Computed values

[PBE+D3(BJ)] hexagonal niobium molybdenum sulfide NbMo3S8 (P-6m2, #187), -0.75% strain applied along the [0001] axis: volume = 17.4 A^3/atom
[DFT-PBE] anti-NiAs-type niobium mononitride: volume = 10.7 A^3/atom [experiment: volume = 10.55 Å³/atom (diffraction)]
[RPBE+D3] cubic ordered Mg0.75Zn0.25O (Pm-3m, #221): volume = 9.8 A^3/atom
[DFT-PBEsol] cubic intermetallic SrZrPt4 (F-43m, #216): volume = 18.2 A^3/atom
[DFT-PBE] hexagonal Ni6BSi2 (P-62m, #189), (10-10)-plane biaxial strain: +1.6%: volume = 10.5 A^3/atom [experiment: unstrained Ni6BSi2 (P-62m): volume = 10.38 Å³/atom (diffraction)]
[MACE-MPA-0 (machine-learned potential)] cubic gold indium cobalt selenide AuInCo4Se8 (F-43m, #216): volume = 20.1 A^3/atom
[PET-OMat-S (machine-learned potential)] rhombohedral TiTaCSi (R3m, #160): volume = 13.6 A^3/atom
[DFT-PBE] tetragonal scandium manganese aluminum oxide Sc2MnAlO6 (P4/mmm, #123), at a pressure of 8 GPa: volume = 9.6 A^3/atom
[DFT-PBEsol] trigonal ordered Ge0.4Si0.6C (P3m1, #156), (0001)-plane biaxial strain: +3%: volume = 11.6 A^3/atom
[DFT-r2SCAN] monoclinic indium gallium aluminum oxide In2GaAlO6 (Cm, #8), (100)-plane biaxial strain: -3.6%: volume = 11.2 A^3/atom
[DFT-PBE] trigonal scandium tantalum sulfide ScTaS2 (P-3m1, #164), (11-20)-plane biaxial strain: +3%: volume = 16.9 A^3/atom
[PET-OMat-S (machine-learned potential)] orthorhombic tungsten titanium carbide WTiC (Pna21, #33): volume = 12.6 A^3/atom
[DFT-PBE] Pt2Mo-type VNi2: volume = 11.5 A^3/atom [experiment: volume = 11.57 Å³/atom (diffraction)]
[DFT (LDA)] orthorhombic gallium aluminum phosphide Ga2AlP3 (Imm2, #44): volume = 20.0 A^3/atom
[DFT (LDA)] orthorhombic SnSi2O6 (C222, #21): volume = 15.6 A^3/atom
[AM05] HfZrTi2O8 (Cmm2): volume = 11.5 A^3/atom